## tetragonal Ti₂OsIr₂Ge₂ (No. 122)
DFT-r2SCAN results
shear modulus G: 99 GPa
tensile modulus: 259 GPa

## rhombohedral LuRhO₃ (No. 148)
DFT-r2SCAN results
net magnetic moment μ: 0.00 μB per atom

## triclinic Ba₂Th₃O₈ (No. 2)
DFT-HSE06 results
atomic volume: 18.8 Å³/atom

## Ag2GeTe2S (Cmc21)
r2SCAN+rVV10 results
net magnetic moment μ: 0.00 μB per atom

## tetragonal Cs₂Ir₂P₂Cl (No. 139)
r2SCAN+rVV10 results
shear modulus G: 37 GPa
tensile modulus: 90 GPa

## tetragonal Mg₂Ti₃Fe₂ (No. 139)
DFT-r2SCAN results
enthalpy of formation: -0.06 eV/atom

## cubic boron arsenide (No. 216)
r2SCAN+rVV10 results
atomic volume: 13.6 Å³/atom
lab value: volume 13.63 Å³/atom (diffraction)

## triclinic K₂CoCr₄O₁₄·2H₂O (No. 2)
r2SCAN+U results
remark: the magnetic order is undecided
net magnetic moment μ: 0.11 μB per atom

## Y5PdGe2 (Cmcm)
DFT-r2SCAN results
atomic volume: 25.3 Å³/atom

## rhombohedral TlInO₂ (No. 155)
r2SCAN+rVV10 results
enthalpy of formation: -1.29 eV/atom

## orthorhombic ZrSb (No. 63), (112) surface plane
DFT-r2SCAN results
surface formation energy: 0.72 J/m2

## monoclinic Li₁₅GdCO₇ (No. 8)
DFT-r2SCAN results
ρ: 2.86 g/cm^3
energy relative to competing phases: 194 meV atom⁻¹
crystal binding energy relative to isolated atoms: 3.87 eV/atom

## Ti6InGa (P-6m2), (10-10) surface
DFT-PBEsol results
surface formation energy: 1.93 J/m2

## trigonal Sc₆Ta₃C₆S₂Cl (No. 164)
DFT-r2SCAN results
average surface energy γ_avg of the Wulff particle: 0.94 J/m2
surface area fraction of the dominant form on the equilibrium crystal shape: 63 %
Wulff shape flatness: 3.18
elongation of the Wulff shape: 1
Wulff shape sphericity Ψ: 0.71
E_form (5 nm NP): -1.142 eV/atom

## orthorhombic Mn₂SiO₅ (No. 58)
DFT-HSE06 results
calculated energy gap: 2.95 eV

## Cs2Rb2NaSnWO3F9 (R3m)
derived from HSE06, and from the study of self-trapping (r2SCAN, with the carrier's self-interaction removed), with any spin-orbit correction results
calculated band gap (including any spin-orbit correction) minus the self-trapped electron level depth: 1.37 eV

## tetragonal Pd₂CuGa (No. 139), (112) surface plane
DFT-r2SCAN results
surface formation energy: 1.39 J/m2

## Ca3Ti5O12 (R-3c)
r2SCAN+U results
ρ: 3.67 g/cm^3
energy relative to competing phases: 9 meV atom⁻¹

## CuAlSiTe4 (I-4)
r2SCAN+rVV10 results
shear modulus G: 24 GPa
tensile modulus: 60 GPa

## Fe5Co3 (Im-3m), (310) surface
DFT-r2SCAN results
surface formation energy: 2.91 J/m2

## Pb2SiO5 (C2/c)
DFT-r2SCAN results
electron self-trapping energy: 0.73 eV
energy of the self-trapped electron level below the conduction band edge: 1.69 eV

## triclinic Al₂Ge₅O₁₃ (No. 2)
r2SCAN+rVV10 results
enthalpy of formation: -2.25 eV/atom

## Ta2Mo7S2 (I4/mmm)
r2SCAN+rVV10 results
ρ: 10.28 g/cm^3
energy relative to competing phases: 113 meV atom⁻¹
crystal binding energy relative to isolated atoms: 6.20 eV/atom
total density of states (TDOS) at EF: 0.53 per eV per atom

## cubic Ba₂TiSnO₆ (No. 225)
DFT-r2SCAN results
energy gain upon hole self-trapping: 0.24 eV
ε_STH − ε_VBM: 0.98 eV